Calculated properties

With MS2, we obtain for AgCu₂Sn [P4/mmm] (remark: doubtful: it includes the strain energy of another functional's geometry) an E_f of 0.04 eV/atom. With SCAN, we obtain for BaSnHf₂O₆ [P4/mmm] (remark: doubtful: it includes the strain energy of another functional's geometry) an E_f of -3.19 eV/atom. With PBE0, we obtain for Tl₂LiInCl₆ [P3̄m1] a computed smallest direct gap of 5.688 eV. Calculations on SrBaTi₂O₆ [P4/mmm] with PBE (remark: doubtful) yield a direction-averaged hole mass mh (harmonic mean) of 1.176 m_e. With HSE06, we obtain for Cu₂InAlO₄ [C2/m] a computed bandgap of 2.40 eV. Calculations on Ti4TaC5 [R-3m] with PET-OMat-S (machine-learned potential) yield a lowest optical phonon frequency at Γ (imaginary shown as negative) of 102.9 1/cm. With PBE, we obtain for Mn₂OsC₂ [P4/mbm] a volume of 9.9 Å³ per atom. Calculations on PNbAs₂I₂ [Imm2] with PET-OMAD-S (machine-learned potential) yield a Hill-averaged shear modulus GH of 14.62 GPa and a Hill Young's modulus EH of 35.37 GPa. Calculations on In₂GaN₂Sb [Imm2] with r2SCAN yield a lowest optical phonon frequency at Γ (imaginary shown as negative) of 71.29 1/cm. Calculations on Sr2Ca2As2O [Imm2] with r2SCAN (remark: without LO-TO splitting) yield a highest phonon wavenumber at q = 0 (without LO–TO splitting) of 413 1/cm. Calculations on Ga3AlAs4 [P3m1] with HSE06@PBE yield a computed bandgap of 1.38 eV. When Ga0.75Al0.25As (alloy, F-43m) is measured, the band gap is 1.81 eV (film, 300 K, direct, reflectivity). With PET-OMat-S (machine-learned potential), we obtain for TaNi2 [I4/mmm] a volume of 13.2 Å³ per atom. When it is measured, the volume is 13.11 Å³/atom (diffraction). With MACE-MPA-0+D3(BJ) (machine-learned potential), we obtain for In3GaAlSb5 [R3m] a bulk modulus B0 of 48 GPa. With PBE, we obtain for GeSi₃ [Pm] (remark: doubtful) an electron effective mass of 0.39 m_e. Calculations on CoCu [P6̄m2] (uniaxial [112̄0] strain of +2%, laterally clamped) with RPBE yield a magnetization M of 0.82 μB per atom. With PBE+D3(BJ), we obtain for Ga2TeSe [P-6m2] (-1% uniaxial strain along [11-20]) a volume of 27.1 Å³ per atom.